Simulation summary

the (100) ScYSe₃ surface in Pnma, #62 was studied in r2SCAN meta-GGA, where its surface formation energy equals 0.73 J/m^2.

Within r2SCAN+rVV10, HoRh3Si7 in R-3c is found to have a volume of 14.9 Å3/atom.

Within r2SCAN+rVV10, ordered GaSb₀.₁₂₅As₀.₈₇₅ in F4̄3m, #216 is found to have a B0 of 72 GPa.

ZnAs in Pbca was studied in r2SCAN meta-GGA (remark: without LO-TO splitting), where its highest phonon wavenumber at q = 0 (without LO–TO splitting) equals 260 cm-1.

Within r2SCAN meta-GGA, orthorhombic dicalcium germanide is found to have a volume of 27.8 Å3/atom. Experimentally, Ca2Ge (P63mc) has a volume of 31.39 Å³/atom (diffraction).

Ti₅C₄N in R3̄m, #166 was studied in r2SCAN+rVV10, where its spectral width of the hyperbolic region equals 0.00 eV, its C*ab equals 2, its color coordinate L* equals 74, its redness (a*) equals -1, its colour coordinate b* equals 1 and its smallest principal plasma frequency ħω_p equals 3.73 eV.

Within DFT (PBEsol), Ga₃Sc₁₀Sb₃ in P6̄2m, #189 is found to have a net magnetization of 0.00 μ_B/atom.

Rb3CuO2 in P21/c was studied in r2SCAN+U, where its ΔEf equals -1.18 eV/atom.

Within r2SCAN meta-GGA, Ni₃Co₃Fe in P6₃/m, #176 is found to have a rigidity modulus of 102 GPa and an E of 265 GPa.

ZnGeAsP in I2₁2₁2₁, #24 was studied in HSE06 hybrid DFT, where its theoretical Eg (direct) equals 1.63 eV, its theoretical band gap with SOC equals 1.58 eV, its mass density equals 4.73 g cm⁻³ and its signed distance to the hull of all other phases (positive above) equals 7 meV atom⁻¹.

monoclinic indium vanadate in C2/m, #12 was studied in HSE06 hybrid DFT, where its theoretical Eg (direct) equals 4.78 eV, its mass density equals 4.62 g cm⁻³ and its signed distance to the hull of all other phases (positive above) equals 20 meV atom⁻¹. Experimentally, InVO4 (phase not stated) has a density of 4.61 g/cm³ (crystalline phase).

Within r2SCAN meta-GGA, the (11-1) surface of Cu2GaAlTe2S2 in C2 is found to have a surface formation energy of 0.33 J/m^2.

Within r2SCAN meta-GGA, Pt₄Ho₃ in R3̄, #148 is found to have a volume of 20.0 Å3/atom.

The (11-1) surface of Ag2Ga2Se3S in C2 was studied in r2SCAN meta-GGA, where its surface formation energy equals 0.37 J/m^2.

Within r2SCAN meta-GGA, barium monoferrite (Fe₂BaS₄) in I4/m, #87 is found to have a volume of 22.9 Å3/atom.

Within DFT (PBEsol), lead hexaselenohypodiphosphate in P2₁/c, #14 (temperature: 300) is found to have a c-axis lattice thermal conductivity at room temperature (BTE, PBEsol) of 0.48 W/(m·K).